Simulation summary

[DFT (PBEsol)] Rb2LiCrI6 (P-3m1), -1.5% biaxial strain in the (0001) plane: total magnetic moment per atom = 0.3 μB/atom
[HSE12] NbMnPd6 (No. 123), at a pressure of 10 GPa: total magnetic moment per atom = 0.6 μB/atom
[DFT (PBEsol)] MnNi7 (No. 139): total magnetic moment per atom = 0.9 μB/atom
[PBEsol+SOC] BaLuCuCoO5 (P4mm): total magnetic moment per atom = 0.3 μB/atom
[DFT (PBEsol)] samarium oxychloride (SmOCl) (No. 166): total magnetic moment per atom = 1.7 μB/atom
[DFT (PBEsol)] NdPd2Sn2 (No. 139), uniaxial ε_[100] = -3%, ε_⊥ = 0: total magnetic moment per atom = 0.7 μB/atom
[OFR2] Ni3Pd (No. 139), ferromagnetic order: total magnetic moment per atom = 0.6 μB/atom; vs lab value: Ni0.75Pd0.25 (alloy, Fm-3m): saturation moment per atom 0.59 μB
[OFR2] Mn5Fe2Pt3 (P4/mmm), on the lattice of Mn5Fe2Ni3: total magnetic moment per atom = 1.9 μB/atom
[SCAN+rVV10] NpCuPO (No. 129), +2.4% [001] uniaxial strain: total magnetic moment per atom = 0.8 μB/atom
[r²SCAN+D3(BJ)] HfZrVS6 (No. 8), ferromagnetic order: total magnetic moment per atom = 0.1 μB/atom
[hybrid DFT (HSE06)] titanium(III) oxyfluoride (TiOF) (No. 92), constrained to the VOF lattice: total magnetic moment per atom = 0.3 μB/atom
[DFT (PBEsol)] Cr3CP (No. 63), ferromagnetic order: total magnetic moment per atom = 0.1 μB/atom
[MS2] L12 Ni3Fe: total magnetic moment per atom = 1.3 μB/atom; vs lab value: saturation moment per atom 1.2 μB (Cu3Au type, ordered, approximate)
[DFT (r2SCAN)] Cr2Fe5Pd3 (No. 10), shear strain of +3.38% between the [001] and [010] directions (remark: doubtful: the cells may be in different spin or electronic states, so their differences needn't come from the stated change): total magnetic moment per atom = 2.1 μB/atom
[DFT (PBEsol)] CrCo2Ge (No. 123), (110) in-plane biaxial strain of +1.6%: total magnetic moment per atom = 1.0 μB/atom
[DFT (LDA)] Fe3Ir8 (C2/m), +3.38% shear strain between [001] and [010]: total magnetic moment per atom = 0.5 μB/atom
[mBEEF] Rb2VBr5 (No. 107): total magnetic moment per atom = 0.2 μB/atom
[DFT (LDA)] MnBiAsO5 (No. 2): total magnetic moment per atom = 0.0 μB/atom
[DFT (r2SCAN)] Co3Pd5 (No. 123), (001) in-plane biaxial strain of +3%: total magnetic moment per atom = 1.0 μB/atom
[DFT (PBEsol)] Sr2FeZnO6 (No. 225), at a pressure of 6 GPa: total magnetic moment per atom = 0.4 μB/atom
[M06-2X] Mg2Mn2S3Se (Cm): total magnetic moment per atom = 0.0 μB/atom
[TASK] EuNi2In2 (No. 12): total magnetic moment per atom = 1.4 μB/atom
[DFT (PBEsol)] NaRhF6 (No. 148), +1% biaxial (0001) strain at constant perpendicular cell length: total magnetic moment per atom = 0.2 μB/atom
[DFT (r2SCAN)] Ni3Cd (No. 25), constrained to the Ni3Ag lattice: total magnetic moment per atom = 0.4 μB/atom
[DFT (PBEsol)] RuRhNi2Cu8 (No. 139) (remark: doubtful): total magnetic moment per atom = 0.1 μB/atom
[DFT (PBEsol)] SrOsFeO6 (No. 162) (remark: not the ground state; doubtful): total magnetic moment per atom = 0.3 μB/atom
[DFT (r2SCAN)] MoMn3Se4 (P-43m) (remark: doubtful): total magnetic moment per atom = 1.4 μB/atom
[BEEF-vdW] La2Mn2Al2C (No. 12), alternating spin-up and spin-down (010) planes: total magnetic moment per atom = 0.0 μB/atom
[DFT (LDA)] FeCo4Zn2Sn (No. 123): total magnetic moment per atom = 0.6 μB/atom
[DFT (PBEsol)] FeCo4Pt6Zn (No. 25): total magnetic moment per atom = 1.0 μB/atom
[DFT (PBEsol)] tetragonal perovskite SRO (No. 140): total magnetic moment per atom = 0.3 μB/atom; vs lab value: SrRuO3 (perovskite): saturation moment per atom 0.32 μB (approximate, ground state)
[DFT (PBEsol)] FePt8 (No. 139): total magnetic moment per atom = 0.5 μB/atom